Calculated properties

Within RS-DDH, CdZn5S5Se in P3m1 is found to have a theoretical E$_{g}$ (direct) of 2.680 eV.
Sn$_{3}$AsO$_{4}$F$_{3}$ in P1 (in the unit cell of Ge$_{3}$AsO$_{4}$F$_{3}$) was studied in HSEsol, where its theoretical E$_{g}$ (direct) equals 4.182 eV.
Cu2ZnBr2I2 in P1 was studied in PET-MAD-S 1.6 (machine-learned potential), where its Hill-averaged shear modulus G$_{H}$ equals 12.16 GPa, its polycrystalline Young's modulus (Hill) equals 31.55 GPa, its ν (Hill average) equals 0.297, its longitudinal sound velocity v$_{l}$ (polycrystalline) equals 2.875 km/s, its polycrystalline shear wave velocity equals 1.544 km/s and its Debye temperature (elastic) equals 168.6 K.
Within DFT-HSE06, Cs$_{2}$TlCl$_{5}$ in I4mm (-1.5% [110] uniaxial strain) is found to have a theoretical energy gap of 3.62 eV.
Within DFT-r2SCAN, TiCu$_{3}$ in Pm$\bar{3}$m is found to have a density of electronic states g(E) within roughly 0.2 eV on either side of the Fermi level of 1.201 states/eV per atom, an avg. Fermi velocity v$_{F}$ of 2.682 10⁵ m/s, a spin polarisation near the Fermi level of 41.50 %, a second-order elastic constant C$_{12}$ of 140.4 GPa, a second-order elastic constant C$_{44}$ of 56.32 GPa and a largest local magnetic moment (spin contribution) of 0.996 Bohr magnetons.
Within vdW-DF2, trigonal selenium (+1.5% [11$\bar{2}$0] uniaxial strain) (remark: doubtful) is found to have a direction-averaged hole mass m$_{h}$ (harmonic mean) of 0.424 m_e. Experimentally, unstrained Se (trigonal, P3121) has a hole mass of 1.4 m_e (density-of-states).
Ni$_{3}$Au$_{2}$CuSn$_{2}$ in Pm (-1.2% [100] uniaxial strain) was studied in DFT-r2SCAN, where its distance from Cu to its farthest first-shell neighbor equals 2.992 angstrom and its mean lateral strain ε$_{lat}$ equals 0.461 %.
Within r2SCAN+D3(BJ), MgVI$_{4}$ in C2/m (↑↑ spin arrangement) is found to have a volume per atom of 33.5 Å³ per atom.
Sr$_{2}$AgO$_{2}$Cl in R$\bar{3}$m was studied in DFT-PBEsol, where its second-order elastic constant C$_{33}$ equals 86.70 GPa, its second-order elastic constant C$_{44}$ equals 15.01 GPa, its 50th-percentile optical transition energy equals 7.370 eV, its ν (Hill average) equals 0.349, its longitudinal sound velocity v$_{l}$ (polycrystalline) equals 4.221 km/s and its polycrystalline shear wave velocity equals 2.033 km/s.
Within DFT-r2SCAN, La3AuN3 in P4/mmm is found to have a density of electronic states g(E) within roughly 0.2 eV on either side of the Fermi level of 0.254 states/eV per atom.
Within PET-OMat-S (machine-learned potential), iron platinum (FePt) in Pm$\bar{3}$m (remark: not the ground state) is found to have a volume per atom of 14.2 Å³ per atom. As measured, FePt (P4/mmm) has a volume of 13.70 Å³/atom (diffraction).
Within DFT-PBEsol, Hf3Rh2PdAl3 in P-62m (-2% biaxial strain in the (0001) plane) is found to have a volume per atom of 16.5 Å³ per atom.
ordered AlAs$_{0.8}$Sb$_{0.2}$ in I$\bar{4}$ was studied in DFT-r2SCAN (remark: doubtful), where its m$_{e}$* equals 0.32 m_e.
Within DFT-r2SCAN, Cd5ZnSe5Te in Pmm2 is found to have a theoretical energy gap of 0.88 eV.
Within PET-OMat-S (machine-learned potential), Lu$_{2}$SiSe in R$\bar{3}$m is found to have a volume per atom of 23.3 Å³ per atom.
LaLu$_{5}$Ru$_{4}$Ni$_{2}$ in I4/mmm was studied in PET-OMat-S (machine-learned potential), where its lowest optical-branch frequency at the BZ center (negative for an imaginary mode) equals 49.29 1/cm.
TlFeCl$_{6}$ in R$\bar{3}$ (120° spin-spiral state) was studied in LDA+U, where its largest local magnetic moment (spin contribution) equals 3.914 Bohr magnetons and its total energy with respect to the ferromagnetically initialised state equals -13.57 meV per Fe atom.
Within PET-OMat-S (machine-learned potential), CuSn$_{2}$Te$_{3}$ in Immm is found to have a lowest optical-branch frequency at the BZ center (negative for an imaginary mode) of -78.17 1/cm.
NaLaIn2I6 in R3 was studied in PET-OMat-S (machine-learned potential), where its incompressibility equals 11 GPa.
Within MACE-MPA-0 (machine-learned potential), RuRh in P$\bar{3}$m1 (+2% [11$\bar{2}$0] uniaxial strain) is found to have a strain-induced change in total energy of 7.771 meV atom⁻¹ and a uniaxial tensile stress (negative in compression) of 8.603 GPa.
In$_{4}$HgTe$_{3}$ in Pmmm was studied in DFT-PBEsol, where its volume per atom equals 28.9 Å³ per atom.
Within PBEsol+D3(BJ), Mg4In3Sn in P4/mmm (remark: doubtful) is found to have a density of electronic states g(E) within roughly 0.2 eV on either side of the Fermi level of 0.395 states/eV per atom.
SnPb$_{4}$Se$_{5}$ in R$\bar{3}$m was studied in DFT-HSE06, where its volume per atom equals 28.9 Å³ per atom.
CaGe4O9 in C2 (-0.5% biaxial strain in the (010) plane) was studied in DFT-PBEsol (remark: doubtful), where its direction-averaged hole mass m$_{h}$ (harmonic mean) equals 4.962 m_e.